Calculated properties

Task: estimate the DFT-r2SCAN result for Zr2TiO6 (space group P21/c).
Answer: ΔE$_f$ -3.56 eV per atom

Q: What does DFT-r2SCAN give for TiFeRhAl (space group P4/nmm)?
A: The bulk modulus B is 215 GPa.

Task: estimate the DFT-r2SCAN result for C$_2$ReTb$_2$ (space group Pnma).
Answer: theoretical density 10.49 g/cc, formation energy with respect to competing phases -55 meV atom⁻¹ and density of states at the Fermi energy 0.38 per eV per atom

Task: estimate the DFT-r2SCAN result for B$_2$BeS$_4$ (space group I$\bar{4}$2m).
Answer: theoretical density 2.70 g/cc and energy of cohesion 4.61 eV per atom

Task: estimate the the Boltzmann equation for a metal (r2SCAN, scaled by Ziman's formula, with PBEsol's spin-orbit correction) result for AsLa$_2$Te (space group R$\bar{3}$m) (spin-orbit: if heavy).
Answer: Ziman resistivity ρ$_e$-ph at T = 77 K (r²SCAN plus SOC correction, if any) 5.35 μΩ-cm

Task: estimate the r2SCAN+DMFT at 600 K with a fixed double counting, paramagnetic, with an assumed rate for phonons result for Fe$_2$KP$_2$ (space group I4/mmm) (double counting: fixed, bands: r2scan, kelvin: 600) (remark: with mostly assumed scattering).
Answer: electrical resistivity at 600 K from dynamical mean-field theory 126 μΩ-cm

Task: estimate the DFT-HSE06 result for BaSn$_{19}$Sr$_3$Zn$_4$ (space group R3m).
Answer: calculated bandgap 0.15 eV

Task: estimate the DFT-r2SCAN result for the BePt$_5$Rh$_2$SiTi(001) surface (space group I4mm).
Answer: surface energy γ 2.03 J/m2

Task: estimate the DFT-HSE06 result for Cs$_2$CuSTe$_3$V (space group Pca2$_1$).
Answer: calculated bandgap 1.60 eV

Q: What does DFT-HSE06 give for K$_5$P$_3$Sn (space group P2$_1$/c)?
A: The calculated direct band gap is 1.77 eV.

Q: What does DFT-r2SCAN give for Nb4CAs3 (space group P63/mmc)?
A: The shear modulus is 122 GPa and the elastic modulus is 301 GPa.

Task: estimate the HSEsol result for AlCsTe$_4$Zn$_2$ (space group P2/c).
Answer: static dielectric constant 7.9

Experiment gives BaNbO2N (alloy, Pm-3m) a band gap of 1.7 eV.
Task: estimate the G0W0 with spin-orbit coupling result for BaNbO2N (space group Pmc21).
Answer: calculated bandgap 2.98 eV

Task: estimate the DFT-r2SCAN result for Pd5Au2O8 (space group Fdd2).
Answer: theoretical density 8.81 g/cc and energy of cohesion 3.73 eV per atom

Q: What does DFT-r2SCAN give for the (401) facet of hafnium oxide (HfO$_2$) (space group C2/m)?
A: The surface energy γ is 1.17 J/m2.

Q: What does Meep, on r2SCAN give for TiNb2O3 (space group P4/mmm)?
A: The wire-grid polarizer extinction ratio at 365 nm is 21.6 dB and the TM transmittance of the wire-grid polarizer at 365 nm is 64 %.

Q: What does G₀W₀@r2SCAN give for Ba2CdTaO6 (space group Fm-3m)?
A: The G0W0 band narrowing at the Fermi level (r2SCAN starting point) is -1 %, the occupied bandwidth from G₀W₀ on top of r²SCAN is 5.31 eV and the Fermi-level renormalisation factor Z from single-shot GW on r²SCAN is 0.54.

Q: What does HSE06+D3 give for NbReS$_4$ (space group Pmma) (temperature: 300)?
A: The κ$_L$,c (300 K, BTE, HSE06) is 78.32 W/m·K.

Q: What does DFT-r2SCAN give for Zr2Mo2C3 (space group C2/m)?
A: The net spin moment is 0.00 Bohr magnetons per atom.

Q: What does r2SCAN+rVV10 give for the (0001) surface of SbB3N3 (space group P-3)?
A: The VBM depth below vacuum is 4.99 eV.

Task: estimate the DFT-r2SCAN result for AlFeN$_4$Pr$_2$ (space group P2$_1$/m).
Answer: shear modulus 85 GPa and elastic modulus 218 GPa

Q: What does DFT-r2SCAN give for Ir$_2$O$_6$Sr (space group P$\bar{3}$1m)?
A: The shear modulus is 41 GPa and the elastic modulus is 109 GPa.

Task: estimate the DFT-r2SCAN result for the Al$_2$Cr$_3$Ge$_4$(101) surface (space group Fdd2).
Answer: surface energy γ 0.97 J/m2

Q: What does DFT-r2SCAN give for the (110) surface of BeThO3 (space group Pm-3m)?
A: The surface energy γ is 0.75 J/m2.

Task: estimate the DFT-r2SCAN result for HfN$_2$Ti (space group I4$_1$/amd).
Answer: shear modulus 178 GPa and elastic modulus 439 GPa

Task: estimate the DFT-r2SCAN result for BiKP₂S₆ (space group P2₁, no. 4).
Answer: bulk modulus B 16 GPa

Q: What does r2SCAN+U+rVV10 give for CuO$_3$Sc (space group Pnma)?
A: The bulk modulus B is 203 GPa.

Q: What does DFT-r2SCAN give for the MgN$_4$Zr$_3$(001) surface (space group I4/mmm)?
A: The surface energy γ is 1.46 J/m2.

Task: estimate the DFT-r2SCAN result for Nb2V5Cd7 (space group P4/mmm).
Answer: calculated bandgap 0.00 eV

In experiments on PbMoO4 (I41/a), the formation enthalpy is -1051.9 kJ/mol (wulfenite, 298.15 K).
Task: estimate the r2SCAN+U result for wulfenite (PbMoO4) (space group I41/a).
Answer: ΔE$_f$ -1.88 eV per atom

Q: What does DFT-r2SCAN give for Al$_2$Ge$_4$Mo$_3$ (space group C222)?
A: The ΔE$_f$ is -0.21 eV per atom.

Task: estimate the time-dependent r2SCAN result for Tc$_4$Os$_4$CN (space group P-6m2, no. 187).
Answer: main peak position of the TDDFT energy-loss function 30.5 eV